DFT results

GaGeMn in P4/nmm, uniaxially strained by -1.6% along [100] | MACE-MPA-0 (machine-learned potential) (remark: without LO-TO splitting) | maximum zone-center phonon frequency (no LO-TO splitting) 214 cm⁻¹
MgNZr3 in Pmmm | MACE-MPA-0 (machine-learned potential) (remark: without LO-TO splitting) | maximum zone-center phonon frequency (no LO-TO splitting) 456 cm⁻¹
RuZn3 in Pmmm | DFT-PBEsol (remark: without LO-TO splitting) | maximum zone-center phonon frequency (no LO-TO splitting) 231 cm⁻¹
Cu3IrMg6Rh2 in C2/m, 12 GPa | DFT-r2SCAN (remark: without LO-TO splitting) | maximum zone-center phonon frequency (no LO-TO splitting) 392 cm⁻¹
Cl6MnNa2Sn in R3, constrained to the Na2MnSnBr6 lattice | DFT-HSE06 (remark: without LO-TO splitting) | maximum zone-center phonon frequency (no LO-TO splitting) 242 cm⁻¹
Cr2MnTa in F-43m | BEEF-vdW (remark: without LO-TO splitting) | maximum zone-center phonon frequency (no LO-TO splitting) 280 cm⁻¹
F6InNaSn in P312 | DFT-r2SCAN (remark: without LO-TO splitting) | maximum zone-center phonon frequency (no LO-TO splitting) 544 cm⁻¹
B1 InN, uniaxially strained by +0.5% along [111] | DFT (LDA) (remark: without LO-TO splitting) | maximum zone-center phonon frequency (no LO-TO splitting) 288 cm⁻¹ [measured: InN (F-43m): highest zone-centre phonon 457 cm⁻¹ (film, Raman scattering)]
AsNa2PZn2 in P-6m2 | PET-OMat-S (machine-learned potential) (remark: without LO-TO splitting) | maximum zone-center phonon frequency (no LO-TO splitting) 291 cm⁻¹
Al2Ru in Pnma | PET-OMAD-S (machine-learned potential) (remark: without LO-TO splitting) | maximum zone-center phonon frequency (no LO-TO splitting) 431 cm⁻¹
Sc3ZrCu2 in P4/mmm, +1.2% biaxial strain in the (001) plane | DFT-r2SCAN (remark: without LO-TO splitting) | maximum zone-center phonon frequency (no LO-TO splitting) 221 cm⁻¹
Li7O6Ta in R3, -1.5% biaxial strain parallel to (11-20) | DFT-r2SCAN (remark: without LO-TO splitting) | maximum zone-center phonon frequency (no LO-TO splitting) 770 cm⁻¹